crystal & symmetry & case & functional & result & measured \\
\hline
K$_3$VF$_8$ & No. 63 & - & PBE+U & lattice parameter along the a axis 8.344 Å; b lattice parameter 16.19 Å; cell parameter along the c axis 7.133 Å & - \\
Ti4Nb4C5 & Cm & +2.4% biaxial strain in the (001) plane & PBEsol & lattice parameter along the a axis 10.82 Å; b lattice parameter 6.298 Å; cell parameter along the c axis 6.070 Å; ρ 6.167 g/cc; average distance from each atom to its closest neighbor 2.133 Å; min. Ti–1NN distance 2.103 Å & - \\
Co2AlBi & P21 & +0.5% uniaxial strain along [010] & PBE & lattice parameter along the a axis 4.892 Å; b lattice parameter 4.989 Å; cell parameter along the c axis 4.979 Å; ρ 9.671 g/cc; average distance from each atom to its closest neighbor 2.484 Å; min. Al–1NN distance 2.405 Å & - \\
SnGeS$_2$ & No. 8 & -0.75% (001) biaxial strain & LDA & lattice parameter along the a axis 6.713 Å; b lattice parameter 3.843 Å; cell parameter along the c axis 6.792 Å; ρ 5.118 g/cc; average distance from each atom to its closest neighbor 2.650 Å; maximum distance from S to its first-shell neighbors 2.867 Å & - \\
In2AlP2As & P3m1 & - & PBE & lattice parameter along the a axis 4.153 Å; cell parameter along the c axis 10.21 Å; ρ 4.284 g/cc; average distance from each atom to its closest neighbor 2.499 Å & - \\
Mn$_3$PtN & No. 166 & - & PBEsol & lattice parameter along the a axis 5.392 Å; cell parameter along the c axis 6.554 Å; ρ 11.29 g/cc; average distance from each atom to its closest neighbor 2.058 Å; min. Pt–1NN distance 2.683 Å; maximum distance from Pt to its first-shell neighbors 2.696 Å & - \\
yttrium orthoniobate & No. 115 & at 4 GPa & PBE & lattice parameter along the a axis 3.572 Å; cell parameter along the c axis 5.383 Å; ρ 5.942 g/cc; average distance from each atom to its closest neighbor 2.094 Å; min. O–1NN distance 2.019 Å; maximum distance from O to its first-shell neighbors 2.579 Å & YNbO4 (C2/c) at ambient pressure: density 5.52 g/cm³ \\
Bi$_2$Br$_3$I$_3$ & - & freestanding sheet, uniaxial strain ε$_{yy}$ = +2.4%, y in-plane and ⊥ shortest lattice vector & PBE & lattice parameter along the a axis 7.525 Å; b lattice parameter 13.50 Å; average distance from each atom to its closest neighbor 2.973 Å; geometric thickness (center to center of the outermost atoms) 3.749 Å; min. Br–1NN distance 2.894 Å; maximum distance from Br to its first-shell neighbors 2.947 Å & - \\
Mg$_2$TlInI$_8$ & No. 65 & - & PBEsol & lattice parameter along the a axis 9.949 Å; b lattice parameter 10.20 Å; cell parameter along the c axis 9.033 Å; ρ 5.010 g/cc; average distance from each atom to its closest neighbor 2.950 Å & - \\
TaMo$_5$ & No. 10 & - & LDA & lattice parameter along the a axis 2.712 Å; b lattice parameter 4.416 Å; cell parameter along the c axis 7.672 Å; ρ 11.94 g/cc; average distance from each atom to its closest neighbor 2.681 Å; lattice parameter β (conventional cell) 90.08 ° & - \\
DyNbO4 & I41/amd & - & PBEsol & lattice parameter along the a axis 7.237 Å; cell parameter along the c axis 6.611 Å; ρ 6.128 g/cc; average distance from each atom to its closest neighbor 1.913 Å & - \\
low clinoenstatite magnesium metasilicate & - & ε_[100] = +2.4%, uniaxial & PBEsol & lattice parameter along the a axis 9.621 Å; b lattice parameter 8.752 Å; cell parameter along the c axis 5.154 Å; ρ 3.164 g/cc; average distance from each atom to its closest neighbor 1.703 Å; min. O–1NN distance 1.599 Å & MgSiO3 (P21/c): a = 9.619, b = 8.832, c = 5.177 Å (on the paper's own axes); unstrained MgSiO3 (clinoenstatite, P21/c): density 3.21 g/cm³ (typical value for natural mineral) \\
NaInS$_2$ & No. 166 & +2.4% (0001) biaxial strain & PBE & lattice parameter along the a axis 3.943 Å; cell parameter along the c axis 19.80 Å; ρ 3.775 g/cc; average distance from each atom to its closest neighbor 2.755 Å; min. In–1NN distance 2.693 Å; maximum distance from In to its first-shell neighbors 2.693 Å & unstrained NaInS2 (α-NaFeO2 type, R-3m): a = 3.803, c = 19.89 Å (X-ray diffraction) \\
ZrRuSi & No. 189 & - & r2SCAN & lattice parameter along the a axis 6.680 Å; cell parameter along the c axis 3.697 Å; ρ 7.683 g/cc; average distance from each atom to its closest neighbor 2.579 Å; min. Zr–1NN distance 2.732 Å; maximum distance from Zr to its first-shell neighbors 3.039 Å & a = 6.684, c = 3.672 Å (diffraction) \\
chalcopyrite zinc germanium diarsenide & - & -1.5% (110) biaxial strain & PBEsol & lattice parameter along the a axis 5.648 Å; cell parameter along the c axis 11.03 Å; ρ 5.439 g/cc; average distance from each atom to its closest neighbor 2.416 Å; min. As–1NN distance 2.414 Å; maximum distance from As to its first-shell neighbors 2.438 Å & unstrained ZnGeAs2 (I-42d): a = 5.671, c = 11.153 Å (experimental value quoted from earlier work); unstrained ZnGeAs2 (chalcopyrite, I-42d): density 5.32 g/cm³ \\
BST 50/50 & No. 6 & ε_[100] = -1.5%, uniaxial & PBE & lattice parameter along the a axis 3.974 Å; b lattice parameter 3.969 Å; cell parameter along the c axis 8.148 Å; ρ 5.385 g/cc; average distance from each atom to its closest neighbor 2.066 Å; min. Ti–1NN distance 1.827 Å & - \\
KGdRu2S6 & P4/mmm & - & PBE & lattice parameter along the a axis 4.694 Å; cell parameter along the c axis 9.225 Å; ρ 4.826 g/cc; average distance from each atom to its closest neighbor 2.490 Å & - \\
AgCrF$_3$ & No. 140 & treated as non-magnetic & PBEsol & lattice parameter along the a axis 5.528 Å; cell parameter along the c axis 7.818 Å; ρ 6.029 g/cc; average distance from each atom to its closest neighbor 2.091 Å & - \\
GaAlPAs & No. 160 & +1% (11$\bar{2}$0) biaxial strain & PBEsol & lattice parameter along the a axis 3.957 Å; cell parameter along the c axis 19.47 Å; ρ 3.853 g/cc; average distance from each atom to its closest neighbor 2.397 Å; min. Ga–1NN distance 2.378 Å; maximum distance from Ga to its first-shell neighbors 2.444 Å & - \\
6H-SiC & P63mc & -1% biaxial strain in the (0001) plane & PBEsol & lattice parameter along the a axis 3.050 Å; cell parameter along the c axis 15.15 Å; ρ 3.274 g/cc; average distance from each atom to its closest neighbor 1.872 Å; min. C–1NN distance 1.871 Å; maximum distance from C to its first-shell neighbors 1.892 Å & unstrained SiC (6H, P63mc): a = 3.081, c = 15.079 Å (300 K); unstrained SiC (α (6H), P63mc): density 3.2 g/cm³ \\
Cd$_2$Zn$_3$SeTe$_4$ & No. 160 & - & PBEsol & lattice parameter along the a axis 4.350 Å; cell parameter along the c axis 53.49 Å; ρ 5.743 g/cc; average distance from each atom to its closest neighbor 2.631 Å; min. Zn–1NN distance 2.622 Å; maximum distance from Zn to its first-shell neighbors 2.649 Å & - \\
NbCr6Ru6B8 & P6/m & - & PBE & lattice parameter along the a axis 9.165 Å; cell parameter along the c axis 2.957 Å & - \\
HfZr$_2$GeO$_8$ & No. 115 & at 4 GPa & PBEsol & lattice parameter along the a axis 3.494 Å; cell parameter along the c axis 10.39 Å; ρ 7.348 g/cc; average distance from each atom to its closest neighbor 2.003 Å; min. Ge–1NN distance 1.959 Å; maximum distance from Ge to its first-shell neighbors 1.959 Å & - \\
Ni$_3$Cu$_3$Sn$_2$ & No. 6 & - & r2SCAN & lattice parameter along the a axis 4.600 Å; b lattice parameter 4.284 Å; cell parameter along the c axis 5.349 Å; ρ 9.519 g/cc; average distance from each atom to its closest neighbor 2.566 Å; lattice parameter β (conventional cell) 90.69 ° & - \\
GeSi2O6 & C222 & -1% biaxial strain in the (100) plane & PBEsol & lattice parameter along the a axis 5.194 Å; b lattice parameter 8.958 Å; cell parameter along the c axis 5.612 Å; ρ 2.859 g/cc; average distance from each atom to its closest neighbor 1.628 Å; min. O–1NN distance 1.613 Å & - \\
MoW$_3$S$_8$ & No. 44 & ε_[001] = +1.2%, uniaxial & PBE+D3(BJ) & lattice parameter along the a axis 3.145 Å; b lattice parameter 24.19 Å; cell parameter along the c axis 5.526 Å; ρ 7.141 g/cc; average distance from each atom to its closest neighbor 2.405 Å; min. Mo–1NN distance 2.401 Å & - \\
gamma-TiAl & P4/mmm & at 3 GPa & PBE & lattice parameter along the a axis 2.801 Å; cell parameter along the c axis 4.031 Å; ρ 3.932 g/cc; average distance from each atom to its closest neighbor 2.801 Å; min. Ti–1NN distance 2.801 Å; maximum distance from Ti to its first-shell neighbors 2.825 Å & TiAl (tetragonal P4/mmm): a = 2.831, c = 4.067 Å (phase in multiphase Ta-doped Ti-Al alloy, XRD Rietveld refinement); TiAl (γ, L1_0, P4/mmm) at ambient pressure: density 3.837 g/cm³ \\
PdNiSi & No. 194 & - & PBEsol & lattice parameter along the a axis 3.962 Å; cell parameter along the c axis 5.393 Å; ρ 8.751 g/cc; average distance from each atom to its closest neighbor 2.410 Å & - \\
LaYAl$_2$O$_6$ & No. 155 & +1.2% (0001) biaxial strain & PBEsol & lattice parameter along the a axis 5.373 Å; cell parameter along the c axis 12.78 Å; ρ 5.891 g/cc; average distance from each atom to its closest neighbor 1.997 Å; min. La–1NN distance 2.403 Å; maximum distance from La to its first-shell neighbors 2.403 Å & - \\
MoFeP & Pnma & +0.5% uniaxial strain along [001] & PBEsol & lattice parameter along the a axis 5.837 Å; b lattice parameter 3.631 Å; cell parameter along the c axis 6.693 Å; ρ 8.559 g/cc; average distance from each atom to its closest neighbor 2.274 Å; min. P–1NN distance 2.199 Å & - \\
HfZr$_2$TiO$_8$ & No. 121 & -1% (110) biaxial strain & PBEsol & lattice parameter along the a axis 5.025 Å; cell parameter along the c axis 10.26 Å; ρ 6.882 g/cc; average distance from each atom to its closest neighbor 1.974 Å; min. Hf–1NN distance 2.152 Å; maximum distance from Hf to its first-shell neighbors 2.200 Å & - \\
Ba2CsAsBr2 & P-6m2 & (0001)-plane biaxial strain: +1.5% & PBE & lattice parameter along the a axis 4.790 Å; cell parameter along the c axis 13.02 Å; ρ 4.125 g/cc; average distance from each atom to its closest neighbor 3.465 Å; min. As–1NN distance 3.311 Å; maximum distance from As to its first-shell neighbors 3.311 Å & - \\